ReSTe, nanosheet
functional: GGA-PBEsol
remark: doubtful
avg. NN distance rNN: 2.493 angstrom
geometric thickness (center to center of the outermost atoms): 3.546 angstrom
unit-cell edge length a: 3.190 angstrom
average distance from the Re site to its 3 nearest neighbors: 2.346 angstrom

MgZn4O5 (I-4m2), at 5 GPa
functional: r2SCAN meta-GGA
volumetric change: -3.145 %

InN, -1.5% uniaxial strain along [0001]
functional: GGA-PBEsol
remark: doubtful: the gap is so narrow that the bands may be crossed or inverted
calculated bandgap energy: 0.02 eV
observed: unstrained InN (P63mc): band gap = 0.69 eV

AuCuSn8 (C222), -1.2% biaxial strain in the (100) plane
functional: SevenNet-l3i5 (machine-learned potential)
strain energy per atom: 1.163 meV atom⁻¹
mean in-plane stress (negative in compression): -0.616 GPa

trigonal Te (P3121)
functional: CHGNet 0.3.0 (machine-learned potential)
remark: doubtful: it relaxed to a cell whose proportions differ from the given one's by over 8%
V/N: 38.3 Å^3/atom
observed: volume = 34.00 Å³/atom (diffraction)

Mn3Fe8Co (R32), -1.5% uniaxial strain along [1-100]
functional: PET-OMat-S (machine-learned potential)
V/N: 10.2 Å^3/atom

GaB7N7P (Imm2)
functional: PBE+D3(BJ)
N(E) within ~0.4 eV of EF: 0.064 states/eV per atom

Bi2SSeTe, nanosheet, +1.5% biaxial strain in its plane
functional: r2SCAN meta-GGA
remark: doubtful
ionization energy: 6.27 eV